DFT results

PmCl3 (P63/mmc); r2SCAN+rVV10; average volume per atom 32.4 Å3/atom
LaZr4Se8 (R-3m); r2SCAN+rVV10; average volume per atom 26.7 Å3/atom
Li4PtCrO6 (C2); DFT-r2SCAN; average volume per atom 8.7 Å3/atom
KNa2SbBr6 (R3); r2SCAN+rVV10; average volume per atom 32.3 Å3/atom
Zr5Rh (P4/mmm); DFT-r2SCAN; average volume per atom 21.3 Å3/atom
Rb5P3O10 (C2/c); DFT-r2SCAN; average volume per atom 18.7 Å3/atom
HgFeBrF4 (C2/m); r2SCAN+U+rVV10; average volume per atom 18.8 Å3/atom
CuFe2S4 (R3m); DFT-r2SCAN; average volume per atom 15.5 Å3/atom
Sc3Si (P42/n); DFT-r2SCAN; average volume per atom 21.6 Å3/atom
SrIrF6·2H2O (P21/c); DFT-r2SCAN; average volume per atom 11.5 Å3/atom [experiment: volume 11.71 Å³/atom (296 K, diffraction)]
Hf2Ti3Ga4 (P21/c); DFT-r2SCAN; average volume per atom 17.3 Å3/atom
V4W4Mo3 (I4/mmm); DFT-r2SCAN; average volume per atom 14.8 Å3/atom
Sc4Pt5 (P63/mcm); DFT-r2SCAN; average volume per atom 17.5 Å3/atom
Mn5Ir (Cmmm); DFT-r2SCAN; average volume per atom 14.1 Å3/atom
CrVF5 (C2/c); r2SCAN+U; average volume per atom 13.1 Å3/atom
Dy2CuGe4O12 (P-1); r2SCAN+U; average volume per atom 13.2 Å3/atom [experiment: volume 13.24 Å³/atom (diffraction)]